Calculated properties

According to HSE06, Mn2Te3O8 in C2/c has a calculated energy gap of 3.93 eV. At the an optimally tuned hybrid with spin-orbit coupling level, Ba2CuO2Cl in R-3m shows a calculated energy gap of 4.93 eV. According to HSE06, TaSb3O7 in P2_1 has a calculated energy gap of 3.77 eV. According to r2SCAN, Nd3Pd5Sn5 in C2/m (remark: 4f levels left out) has a calculated energy gap of 0.00 eV. At the r2SCANh level, Zn8O2(BO3)3(OH)3 in R32 shows a calculated energy gap of 4.00 eV. At the HSE06 level, layered LiCrO2 in R-3m shows a calculated energy gap of 4.99 eV. At the r2SCAN level, Y2Cu3Ga5 in Ibam shows a calculated energy gap of 0.00 eV. According to HSE06, RbHfTiN3 in Cmcm has a calculated energy gap of 2.01 eV. At the HSE06 level, RhSbSe in P2_13 shows a calculated energy gap of 1.22 eV. According to r2SCAN, α-Ca3N2 (spin polarisation off) has a calculated energy gap of 1.56 eV. Experimentally, Ca3N2 (α, anti-bixbyite, Ia-3) has a band gap of 1.55 eV. According to r2SCAN, AgZn3GaS5 in C222_1 has a calculated energy gap of 1.83 eV. According to HSE06, Ca2SnO4 in Pbam has a calculated energy gap of 4.55 eV. Experiment gives Ca2SnO4 (Pbam) a band gap of 5.05 eV. At the DD-r2SCANH with spin-orbit coupling level, Ba2CaP2 in Ibam shows a calculated energy gap of 1.43 eV. At the r2SCAN level, Pr2O2Te in I4/mmm (remark: 4f levels left out) shows a calculated energy gap of 2.05 eV. In the lab, it shows a band gap of 2.6 eV (powder, diffuse reflectance). At the HSEsol level, Ge38Sb7PI8 in R3 shows a calculated energy gap of 1.75 eV. At the HSE06 level, chalcopyrite CuGaS2 in I-42d shows a calculated energy gap of 2.14 eV. When it is measured, the band gap is 2.43 eV (chalcopyrite, direct).